Calculated properties

HSE06 gives Ag2CdSnSe2S2 in C2 a computed band-gap energy of 1.00 eV.
HSE06 gives ordered Ga<sub>0.2</sub>Al<sub>0.8</sub>Sb in Imm2 a computed band-gap energy of 1.60 eV. Measurements on Ga0.2Al0.8Sb (alloy, F-43m) find a band gap of 1.49 eV (300 K, cast ingot, p-type 8.6e17 to 2.8e18 cm-3, optical).
r2SCAN gives RuVO<sub>4</sub> in Cmmm a computed band-gap energy of 0.00 eV.
HSE06 predicts that Y5Ru2O12 in C2/m has a computed band-gap energy of 2.25 eV.
HSE06 predicts that Cu<sub>2</sub>CdSnTe<sub>3</sub>S in Cm has a computed band-gap energy of 0.72 eV.
r2SCAN+rVV10 gives Ti<sub>2</sub>NiB<sub>2</sub> in Cmmm a computed band-gap energy of 0.00 eV.
HSE06 predicts that ZnO2 in Pa-3 has a computed band-gap energy of 4.52 eV. Experimentally, ZnO2 (Pa-3) has a band gap of 4.6 eV (nanostructure, optical absorption).
r2SCAN+rVV10 gives AgCuAl<sub>2</sub>Te<sub>4</sub> in I-4 a computed band-gap energy of 1.59 eV.
HSE06 gives AgCuZnGeTe<sub>4</sub> in I-4 a computed band-gap energy of 0.95 eV.
HSE06 predicts that K<sub>3</sub>BrCl<sub>2</sub> in Immm has a computed band-gap energy of 6.01 eV.
HSE06+D3 predicts that YInSe3 in Cmc21 has a computed band-gap energy of 1.62 eV.
HSE06 gives Mg3HgSe4 in I-42m a computed band-gap energy of 2.51 eV.
DD-r2SCANH predicts that Al2CS in I-42d has a computed band-gap energy of 2.99 eV.
HSE06 with spin-orbit coupling predicts that KNa2Sb in Fm-3m has a computed band-gap energy of 1.30 eV. In the lab, it shows a band gap of 1.0 eV (cubic, AlCu2Mn type, p-type).
r2SCAN predicts that CeSc<sub>3</sub>(BO<sub>3</sub>)<sub>4</sub> in R32 has a computed band-gap energy of 1.09 eV.
HSE06 predicts that P<sub>4</sub>S<sub>5</sub> in P2<sub>1</sub> has a computed band-gap energy of 3.18 eV.
DD-RSH-CAM with spin-orbit coupling predicts that MgZn2Se3 in Cc has a computed band-gap energy of 3.44 eV.
HSE06 gives SrNH in Pnma a computed band-gap energy of 3.14 eV.
HSE06 predicts that Rb2MoO4 in C2/m has a computed band-gap energy of 5.97 eV.
HSE06+D3 gives LiGaGe-type LiBeSb in P63mc a computed band-gap energy of 1.25 eV.
r2SCAN predicts that Nb<sub>3</sub>Mo<sub>2</sub>Ru in P-3m1 has a computed band-gap energy of 0.00 eV.
DD-RSH-CAM with spin-orbit coupling predicts that AgAlTe<sub>2</sub> in I-42d has a computed band-gap energy of 2.28 eV. In experiments on it, the band gap is 2.27 eV (chalcopyrite, 300 K).
HSE06 predicts that Sc<sub>2</sub>WO<sub>6</sub> in P4<sub>2</sub>/mnm has a computed band-gap energy of 3.95 eV.
DD-r2SCANH with spin-orbit coupling predicts that Ba<sub>2</sub>BiInS<sub>5</sub> in Cmc2<sub>1</sub> has a computed band-gap energy of 2.43 eV. Experimentally, Ba2BiInS5 (Cmc21) has a band gap of 1.55 eV.